YRhBi2 (P4/nmm)
functional: HSE06
calculated energy gap: 0.00 eV

Cs2KRbMg2Cd2Sb4 (Fmm2)
functional: LDA
remark: doubtful: the gap is so narrow that the bands may be inverted
reciprocal of the direction-averaged inverse hole effective mass: 0.342 m_0

Mg3YCu8 (Cm), Mn substituting for Cu (site 1 of 4), 1 in 24
functional: r2SCAN
DOS near EF (about ±0.4 eV): 0.451 states/eV per atom
spin polarization near the Fermi level: -1.43 %
net magnetic moment of the simulation cell (spin only): 4.104 μB
max. atomic spin moment ms: 3.860 μB

Si5C3 (P3m1), neutral Si-on-C antisite (site 2 of 3), 32-atom cell, Si-rich
functional: LDA
remark: doubtful: it includes the strain energy of another functional's geometry
formation energy: 1.73 eV

α-copper(II) orthovanadate, (0 0 1)-oriented surface, 18.2 Å thick film
functional: r2SCAN
conduction band minimum below the vacuum level: 6.13 eV

ZrFe6P4 (P-6m2), neutral Fe(P) center (9-fold site), 33-atom host supercell, chemical potentials taken from the elemental phases
functional: LDA
remark: doubtful: it includes the strain energy of another functional's geometry
formation energy: 3.50 eV

Ti2NbAl5 (I4/mmm), (100) surface, 5.9 Å film
functional: r2SCAN
DOS near EF (about ±0.2 eV): 0.664 states/eV per atom

VFe2Pt2, film with its surfaces parallel to the (001) planes, t_film ≈ 8 Å, surface ∥ parent {110}_tet
functional: LDA
remark: doubtful
magnetic moment per atom: 0.83 μ_B/atom

GdPt2In (P63/mmc)
functional: r2SCAN
calculated energy gap: 0.00 eV

Ta2WC3 (I4/mmm), (0 0 1)-oriented surface, 13.2 Å thick film
functional: MVS
DOS near EF (about ±0.2 eV): 0.372 states/eV per atom

Ti2ZrCo3 (P4/mmm)
functional: HSE06
DOS near EF (about ±0.4 eV): 0.531 states/eV per atom

ZrTiCuAu3 (Imm2)
functional: r2SCAN
volumetric mass density: 12.85 g/cm^3
mean distance to the closest neighbouring atom: 2.763 Å
cell length a: 4.879 Å
b-axis length: 4.882 Å
c-axis length: 17.21 Å
average distance from Zr to its 10 nearest neighbors: 2.848 Å

Sc2Ge (P4/nmm), (001) surface, 14.8 Å film
functional: r2SCAN
DOS near EF (about ±0.2 eV): 0.520 states/eV per atom

SrPt4ZnSb (P-1), neutral Pt(i) center, 42-atom host supercell, chemical potentials taken from the elemental phases
functional: PET-MAD-S 1.6 (machine-learned potential)
formation energy: 2.07 eV

ZrO2 (Pca21), Ca substituting for Zr, 25% Ca
functional: PBEsol+SOC
calculated largest spacing between adjacent energy levels near the Fermi level: 3.288 eV
calculated energy separation between the highest filled and lowest empty states: 0.000 eV
measured: undoped ZrO2 (P21/c): band gap 5.5 eV

Y8PtSe3S4 (R-3m)
functional: HSE06
DOS near EF (about ±0.4 eV): 0.385 states/eV per atom